O3-NaRhO2 (space group R-3m) was studied in r2SCAN meta-GGA, where its average volume per atom equals 11 Å³ per atom. As measured, it has a volume of 10.75 Å³/atom (diffraction).